Computed values

AcAlCl$_{6}$ [Cc, No. 9] was studied in HSE06, where its theoretical band gap equals 6.44 eV.
Within r2SCAN+rVV10, La$_{10}$Ru$_{4}$I$_{5}$ [Pm, No. 6] is found to have a theoretical band gap of 0.00 eV.
Within r2SCAN, La3Ni10H17 [P-31m] is found to have a theoretical band gap of 0.00 eV.
Experimentally, CdS (P63mc) has a band gap of 2.4 eV (bulk). wurtzite CdS [P63mc] was studied in HSEsol, where its theoretical band gap equals 2.12 eV.
Within HSE06, PbThF6 [Pmma] is found to have a theoretical band gap of 6.92 eV.
Within r2SCAN, Li$_{2}$SrCa$_{2}$ [I4/mmm, No. 139] is found to have a theoretical band gap of 0.00 eV.
GeH$_{2}$Br$_{2}$ (dibromogermane) [P1, No. 1] was studied in r2SCAN+D4, where its theoretical band gap equals 3.89 eV.
KIO4 [P2/c] was studied in HSE06, where its theoretical band gap equals 3.37 eV.
In experiments on AgAsSe2 (rocksalt (B1), Fm-3m), the band gap is 0.9 eV. Within HSE06, AgAsSe$_{2}$ [Pbam, No. 55] is found to have a theoretical band gap of 0.00 eV.
Within an optimally tuned hybrid with spin-orbit coupling, Ba$_{2}$LuO$_{3}$F [Pnma, No. 62] is found to have a theoretical band gap of 5.81 eV.
Within r2SCAN, CaBe$_{2}$Ge$_{2}$ [P4/nmm, No. 129] is found to have a theoretical band gap of 0.00 eV.
Experiment gives MgCl2 (R-3m) a band gap of 7.5 eV (estimated from Cl K X-ray emission and absorption spectra). Within vdW-DF-cx, beta-magnesium chloride is found to have a theoretical band gap of 5.60 eV.